DFT results

We ran PBE on copper aluminum telluride [No. 122] (-2.4% uniaxial strain parallel to [110]) and found that its theoretical E_g (direct) is 1.030 eV. In experiments on unstrained CuAlTe2 (I-42d), the band gap is 2.06 eV (approximate).
When Mg3Zn2O5 [I4/mmm] is calculated with LDA, the theoretical E_g (direct) is 3.477 eV.
We ran PBEsol on potassium cadmium trichloride [No. 221] and found that its theoretical E_g (direct) is 2.519 eV.
We ran optB86b-vdW on lithium antimonate [No. 148] and found that its theoretical E_g (direct) is 3.347 eV.
When AsCaIMg [No. 25] (biaxial ε_∥ = +1.5%, (001) plane) is calculated with PBEsol, the theoretical E_g (direct) is 1.306 eV.
We ran PBE on w-boron nitride [No. 186] and found that its theoretical E_g (direct) is 8.224 eV. In experiments on BN (hexagonal (layered), P63/mmc), the smallest direct gap is 6.42 eV (film, 300 K, photocurrent excitation spectroscopy).
When CsH2PO4 [P21/m] (-0.75% biaxial strain in the (001) plane) is calculated with HSE06@PBE, the theoretical E_g (direct) is 7.017 eV.
When Ba2GaLiO4 [No. 123] is calculated with PBEsol, the theoretical E_g (direct) is 1.773 eV.
We ran HSE06 on Cs2O12SrV4 [No. 123] (under 6 GPa) and found that its theoretical E_g (direct) is 4.224 eV.
When O6PbSrTi2 [No. 99] (under 5 GPa) is calculated with PBE, the theoretical E_g (direct) is 2.061 eV.
We ran GLLB-SC on Li2NbO6Ta [No. 146] (uniaxial ε_[0001] = +3%, ε_⊥ = 0) and found that its theoretical E_g (direct) is 5.996 eV.
We ran HSE06@PBE on Sn2Ge2SSe3 [Pm] (+5.4% shear strain between [010] and [001]) and found that its theoretical E_g (direct) is 1.375 eV.
When MgO2Zn [No. 156] is calculated with HSE06@PBE, the theoretical E_g (direct) is 3.390 eV. In experiments on MgO2Zn (alloy, P63mc), the band gap is 4.5 eV (film).
When Al4N6ScY [No. 8] is calculated with SCAN, the theoretical E_g (direct) is 2.119 eV.
When Ga3As2Sb [I-4m2] is calculated with r2SCAN+D3(BJ), the theoretical E_g (direct) is 0.537 eV.
When titania [No. 225] (lattice fixed to that of HfO2) is calculated with LDA+SOC, the theoretical E_g (direct) is 1.456 eV. Experimentally, unstrained TiO2 (anatase, I41/amd) has a smallest direct gap of 3.5 eV.
We ran HSE06@PBE on anatase-type zirconium dioxide and found that its theoretical E_g (direct) is 6.170 eV. Experiment gives ZrO2 (monoclinic, P21/c) a smallest direct gap of 5.3 eV (electron energy loss spectroscopy).
When beta-NaFeO2-type magnesium silicon nitride (+2% uniaxial strain parallel to [100]) is calculated with r2SCAN, the theoretical E_g (direct) is 4.755 eV. In the lab, MgSiN2 (Pna21) shows a smallest direct gap of 6.35 eV (film, optical transmittance).
We ran GW (G0W0@PBE) on Mg4S2SeTe [P3m1] (-1.5% biaxial strain in the (0001) plane) and found that its theoretical E_g (direct) is 2.484 eV.
We ran PBE0@PBE on I6PbSn [No. 146] and found that its theoretical E_g (direct) is 2.132 eV.
We ran rev-vdW-DF2 on InN2Sc [No. 166] (under 4 GPa) and found that its theoretical E_g (direct) is 2.576 eV.
When rock salt barium selenide [No. 225] is calculated with PBE+D3(BJ), the theoretical E_g (direct) is 2.329 eV. Experimentally, it has a smallest direct gap of 3.66 eV (NaCl structure, 2 K, at X).
When Ga5AlP4As2 [Cm] is calculated with revPBE+D3(BJ), the theoretical E_g (direct) is 1.513 eV.
We ran TASK on AlAsIn2P2 [No. 156] and found that its theoretical E_g (direct) is 1.814 eV.